{"formula": "YIn2GaO6", "sg": "R3, #146", "xc": "SevenNet-0 (machine-learned potential)", "GH [GPa]": 53.77, "isotropic Young's modulus in the Voigt–Reuss–Hill (VRH) scheme [GPa]": 143.7, "elastic tensor component C11 [GPa]": 249.7, "elastic tensor component C12 [GPa]": 139.2, "elastic tensor component C13 [GPa]": 94.61, "elastic tensor component C33 [GPa]": 185.9}
{"formula": "ordered Sn0.2Ge0.4Si0.4", "sg": "R3m, #160", "xc": "DFT-PBE", "remark": "doubtful", "GH [GPa]": 39.60, "isotropic Young's modulus in the Voigt–Reuss–Hill (VRH) scheme [GPa]": 97.58, "elastic tensor component C11 [GPa]": 113.2, "elastic tensor component C12 [GPa]": 35.67, "elastic tensor component C13 [GPa]": 29.40, "elastic tensor component C33 [GPa]": 131.3}
{"formula": "TiSiO4", "sg": "F-43m, #216", "case": "in the unit cell of ZrSiO4", "xc": "DFT-PBE", "GH [GPa]": 32.45, "isotropic Young's modulus in the Voigt–Reuss–Hill (VRH) scheme [GPa]": 83.01, "elastic tensor component C11 [GPa]": 94.63, "elastic tensor component C12 [GPa]": 46.61, "elastic tensor component C44 [GPa]": 39.70}
{"formula": "rhombohedral perovskite CsGeI3", "xc": "DFT-PBEsol", "GH [GPa]": 10.38, "isotropic Young's modulus in the Voigt–Reuss–Hill (VRH) scheme [GPa]": 25.90, "elastic tensor component C11 [GPa]": 33.93, "elastic tensor component C12 [GPa]": 10.41, "elastic tensor component C13 [GPa]": 10.78}
{"formula": "GaS", "sg": "R-3m, #166", "xc": "r2SCAN+D3(BJ)-ATM", "GH [GPa]": 21.69, "isotropic Young's modulus in the Voigt–Reuss–Hill (VRH) scheme [GPa]": 53.72, "elastic tensor component C11 [GPa]": 118.4, "elastic tensor component C12 [GPa]": 32.58, "elastic tensor component C13 [GPa]": 9.39}
{"formula": "4H-Ge", "xc": "GFN1-xTB (tight binding)", "GH [GPa]": 31.92, "isotropic Young's modulus in the Voigt–Reuss–Hill (VRH) scheme [GPa]": 83.10, "ΔE (vs. P43212 phase) [meV/atom]": -155.2, "ν_VRH": 0.302, "HV (empirical estimate) [GPa]": 4.820, "longitudinal sound speed in the polycrystalline material [km/s]": 4.764, "experiment": "Ge (Fd-3m): Young's modulus = 130 GPa, Poisson's ratio = 0.207 (isotropic average of measured elastic constants), longitudinal speed of sound = 5400 m/s (low frequency); Ge (diamond, Fd-3m): shear modulus = 56.6 GPa (isotropic polycrystal average), Vickers hardness = 780 kgf/mm², or 7.65 GPa"}
{"formula": "PtCu4", "sg": "Immm", "xc": "EAM (force field)", "remark": "doubtful: it relaxed to a cell whose proportions differ from the given one's by over 8%", "GH [GPa]": 50.33, "isotropic Young's modulus in the Voigt–Reuss–Hill (VRH) scheme [GPa]": 135.1}
{"formula": "Al2NP", "sg": "P3m1, #156", "xc": "DFT-PBE", "remark": "doubtful", "GH [GPa]": 53.79, "isotropic Young's modulus in the Voigt–Reuss–Hill (VRH) scheme [GPa]": 139.0, "elastic tensor component C11 [GPa]": 175.6, "elastic tensor component C12 [GPa]": 76.97, "elastic tensor component C13 [GPa]": 66.89, "elastic tensor component C33 [GPa]": 235.9}
{"formula": "zincblende Si0.5Ge0.5", "sg": "F-43m, #216", "xc": "GFN1-xTB (tight binding)", "GH [GPa]": 39.19, "isotropic Young's modulus in the Voigt–Reuss–Hill (VRH) scheme [GPa]": 100.4, "elastic tensor component C11 [GPa]": 114.5, "elastic tensor component C12 [GPa]": 57.32, "elastic tensor component C44 [GPa]": 48.41, "ν_VRH": 0.281}
{"formula": "Fe7IrMnNi5", "sg": "P4mm", "xc": "MACE-MPA-0 (machine-learned potential)", "GH [GPa]": 90.14, "isotropic Young's modulus in the Voigt–Reuss–Hill (VRH) scheme [GPa]": 231.8, "elastic tensor component C11 [GPa]": 316.2, "elastic tensor component C12 [GPa]": 75.96, "elastic tensor component C13 [GPa]": 141.3, "elastic tensor component C33 [GPa]": 273.7}
{"formula": "cubic perovskite CsSnI3", "xc": "AM05", "GH [GPa]": 7.75, "isotropic Young's modulus in the Voigt–Reuss–Hill (VRH) scheme [GPa]": 20.04, "elastic tensor component C11 [GPa]": 38.78, "elastic tensor component C12 [GPa]": 4.73, "elastic tensor component C44 [GPa]": 4.29}
{"formula": "wurtzite MgS", "sg": "P6_3mc, #186", "xc": "DFT (r2SCAN)", "GH [GPa]": 20.95, "isotropic Young's modulus in the Voigt–Reuss–Hill (VRH) scheme [GPa]": 56.30, "ν_VRH": 0.344, "longitudinal sound speed in the polycrystalline material [km/s]": 6.526, "polycrystalline shear wave velocity [km/s]": 3.187, "θD from elastic constants [K]": 376.5}
{"formula": "ScAlSi2O7", "sg": "C2", "xc": "SevenNet-l3i5 (machine-learned potential)", "GH [GPa]": 72.65, "isotropic Young's modulus in the Voigt–Reuss–Hill (VRH) scheme [GPa]": 190.3, "ν_VRH": 0.309, "longitudinal sound speed in the polycrystalline material [km/s]": 8.828, "polycrystalline shear wave velocity [km/s]": 4.637, "θD from elastic constants [K]": 700.0}
{"formula": "In3GaPSb3", "sg": "Pmm2, #25", "case": "in the unit cell of In3GaAsSb3", "xc": "DFT-PBEsol", "GH [GPa]": 24.20, "isotropic Young's modulus in the Voigt–Reuss–Hill (VRH) scheme [GPa]": 61.20}
{"formula": "ScIn2GaO6", "sg": "R3, #146", "xc": "MACE-MPA-0 (machine-learned potential)", "GH [GPa]": 67.24, "isotropic Young's modulus in the Voigt–Reuss–Hill (VRH) scheme [GPa]": 176.8, "elastic tensor component C11 [GPa]": 272.6, "elastic tensor component C12 [GPa]": 133.3, "elastic tensor component C13 [GPa]": 101.9, "elastic tensor component C33 [GPa]": 226.0}
{"formula": "Fe3Co2Ni2", "sg": "Cm, #8", "xc": "MACE-MPA-0 (machine-learned potential)", "GH [GPa]": 61.20, "isotropic Young's modulus in the Voigt–Reuss–Hill (VRH) scheme [GPa]": 165.7}
{"formula": "Zr5SnN6", "sg": "C2/m, #12", "xc": "PET-OMat-S (machine-learned potential)", "GH [GPa]": 88.09, "isotropic Young's modulus in the Voigt–Reuss–Hill (VRH) scheme [GPa]": 228.8, "ν_VRH": 0.298, "longitudinal sound speed in the polycrystalline material [km/s]": 6.563, "polycrystalline shear wave velocity [km/s]": 3.518, "θD from elastic constants [K]": 499.9}
{"formula": "YScAlN3", "sg": "P3m1, #156", "xc": "SevenNet-0+D3(BJ) (machine-learned potential)", "GH [GPa]": 95.63, "isotropic Young's modulus in the Voigt–Reuss–Hill (VRH) scheme [GPa]": 250.5, "elastic tensor component C11 [GPa]": 320.5, "elastic tensor component C12 [GPa]": 162.9, "elastic tensor component C13 [GPa]": 155.4, "elastic tensor component C33 [GPa]": 391.8}
{"formula": "AuAgSc2", "sg": "Fm-3m, #225", "xc": "MACE-MPA-0 (machine-learned potential)", "GH [GPa]": 36.47, "isotropic Young's modulus in the Voigt–Reuss–Hill (VRH) scheme [GPa]": 94.70, "elastic tensor component C11 [GPa]": 112.7, "elastic tensor component C12 [GPa]": 61.09, "elastic tensor component C44 [GPa]": 46.00, "ν_VRH": 0.298}
{"formula": "Au5PdSn6", "sg": "P-3m1, #164", "xc": "SevenNet-0 (machine-learned potential)", "GH [GPa]": 8.83, "isotropic Young's modulus in the Voigt–Reuss–Hill (VRH) scheme [GPa]": 25.40, "elastic tensor component C11 [GPa]": 76.34, "elastic tensor component C12 [GPa]": 66.47, "elastic tensor component C13 [GPa]": 62.44, "elastic tensor component C33 [GPa]": 95.30}
{"formula": "Sc3Y2N5", "sg": "R-3m, #166", "xc": "PET-OMat-S (machine-learned potential)", "GH [GPa]": 129.9, "isotropic Young's modulus in the Voigt–Reuss–Hill (VRH) scheme [GPa]": 311.8, "elastic tensor component C11 [GPa]": 346.7, "elastic tensor component C12 [GPa]": 92.17, "elastic tensor component C13 [GPa]": 79.77, "elastic tensor component C33 [GPa]": 362.9}
{"formula": "Cs2Te3", "sg": "Cmc2_1, #36", "xc": "MACE-MPA-0 (machine-learned potential)", "remark": "doubtful: it relaxed to a cell whose proportions differ from the given one's by over 8%", "GH [GPa]": 5.15, "isotropic Young's modulus in the Voigt–Reuss–Hill (VRH) scheme [GPa]": 13.11, "ν_VRH": 0.273, "longitudinal sound speed in the polycrystalline material [km/s]": 1.947, "polycrystalline shear wave velocity [km/s]": 1.088, "θD from elastic constants [K]": 98.20}
{"formula": "Cd6S2Se3Te", "sg": "P31m, #157", "xc": "Stillinger-Weber (force field)", "GH [GPa]": 31.79, "isotropic Young's modulus in the Voigt–Reuss–Hill (VRH) scheme [GPa]": 79.69, "elastic tensor component C11 [GPa]": 98.20, "elastic tensor component C12 [GPa]": 34.01, "elastic tensor component C13 [GPa]": 29.63, "elastic tensor component C33 [GPa]": 102.1}
{"formula": "trigonal Te", "sg": "P3221", "xc": "DFT-PBE", "GH [GPa]": 16.06, "isotropic Young's modulus in the Voigt–Reuss–Hill (VRH) scheme [GPa]": 38.94, "elastic tensor component C11 [GPa]": 31.99, "elastic tensor component C12 [GPa]": 7.72, "elastic tensor component C13 [GPa]": 20.69, "experiment": "shear modulus = 16 GPa (trigonal), Young's modulus = 41.2 GPa (A8), C11 = 32.8 GPa (trigonal, adiabatic), C12 = 8.45 GPa (single crystal), C13 = 24.5 GPa (single crystal)"}
{"formula": "Co3O4", "sg": "Fd-3m", "xc": "PET-OMat-S (machine-learned potential)", "GH [GPa]": 76.32, "isotropic Young's modulus in the Voigt–Reuss–Hill (VRH) scheme [GPa]": 202.2, "ν_VRH": 0.325, "longitudinal sound speed in the polycrystalline material [km/s]": 7.036, "polycrystalline shear wave velocity [km/s]": 3.586, "θD from elastic constants [K]": 562.4, "experiment": "shear modulus = 83.7 GPa (polycrystal, 295 K, resonant ultrasound spectroscopy), Young's modulus = 219 GPa (polycrystal, 295 K, resonant ultrasound spectroscopy), Poisson's ratio = 0.308 (polycrystal, 295 K, resonant ultrasound spectroscopy), Debye temperature = 525 K (298 K, diffraction, neutron temperature factor)"}
{"formula": "SnGe11", "sg": "P3m1", "xc": "DFT-PBEsol", "GH [GPa]": 40.74, "isotropic Young's modulus in the Voigt–Reuss–Hill (VRH) scheme [GPa]": 100.8, "elastic tensor component C11 [GPa]": 121.4, "elastic tensor component C12 [GPa]": 41.04, "elastic tensor component C13 [GPa]": 26.34, "elastic tensor component C33 [GPa]": 147.0}
{"formula": "diamond (C)", "xc": "GFN1-xTB (tight binding)", "GH [GPa]": 508.3, "isotropic Young's modulus in the Voigt–Reuss–Hill (VRH) scheme [GPa]": 1156, "elastic tensor component C11 [GPa]": 1068, "elastic tensor component C12 [GPa]": 261.2, "elastic tensor component C44 [GPa]": 593.2, "experiment": "shear modulus = 536 GPa (diamond, Voigt average of single-crystal constants), Young's modulus = 1000 GPa (diamond), C11 = 1079 GPa (cubic, single crystal), C12 = 125 GPa (diamond, single crystal, 298 K, adiabatic), C44 = 576 GPa (diamond, 300 K)"}
{"formula": "MgCdPI", "sg": "P3m1, #156", "xc": "PET-OMAD-S+D3(BJ) (machine-learned potential)", "GH [GPa]": 9.15, "isotropic Young's modulus in the Voigt–Reuss–Hill (VRH) scheme [GPa]": 24.99, "elastic tensor component C11 [GPa]": 74.26, "elastic tensor component C12 [GPa]": 40.52, "elastic tensor component C13 [GPa]": 10.33, "elastic tensor component C33 [GPa]": 38.61}
{"formula": "In4SeS3", "sg": "P-3m1", "case": "P-3m1 order with 17% unlike pairs", "xc": "MACE-MPA-0+D3(BJ) (machine-learned potential)", "GH [GPa]": 21.67, "isotropic Young's modulus in the Voigt–Reuss–Hill (VRH) scheme [GPa]": 54.40, "highest zone-center phonon frequency of the computed cell [1/cm]": 299.0, "relative energy E_rel (reference: P3m1 ordering) [meV/atom]": 0.046, "ν_VRH": 0.255}
{"formula": "Na2Ba6TaBiO12", "sg": "R-3, #148", "xc": "MACE-MPA-0+D3(BJ) (machine-learned potential)", "GH [GPa]": 40.34, "isotropic Young's modulus in the Voigt–Reuss–Hill (VRH) scheme [GPa]": 103.9, "elastic tensor component C11 [GPa]": 136.5, "elastic tensor component C12 [GPa]": 61.66, "elastic tensor component C13 [GPa]": 47.87, "elastic tensor component C33 [GPa]": 147.2}
{"formula": "InP", "xc": "PET-OMat-S (machine-learned potential)", "GH [GPa]": 30.76, "isotropic Young's modulus in the Voigt–Reuss–Hill (VRH) scheme [GPa]": 78.45, "elastic tensor component C11 [GPa]": 84.80, "elastic tensor component C12 [GPa]": 44.82, "elastic tensor component C44 [GPa]": 41.07, "ν_VRH": 0.275, "experiment": "shear modulus = 33 GPa, Young's modulus = 86 GPa, C11 = 102.2 GPa (single crystal, 298 K), C12 = 57.6 GPa (cubic ZnS structure), C44 = 45.6 GPa (zincblende, 300 K), Poisson's ratio = 0.369 (zincblende, single crystal, 300 K, stress and transverse strain within {111} plane, from measured elastic constants, ultrasonic wave velocities)"}
{"formula": "ordered Cd0.2Hg0.8S", "sg": "Imm2, #44", "xc": "SevenNet-l3i5 (machine-learned potential)", "GH [GPa]": 14.22, "isotropic Young's modulus in the Voigt–Reuss–Hill (VRH) scheme [GPa]": 38.99, "ν_VRH": 0.371, "longitudinal sound speed in the polycrystalline material [km/s]": 3.237, "polycrystalline shear wave velocity [km/s]": 1.465, "θD from elastic constants [K]": 164.0}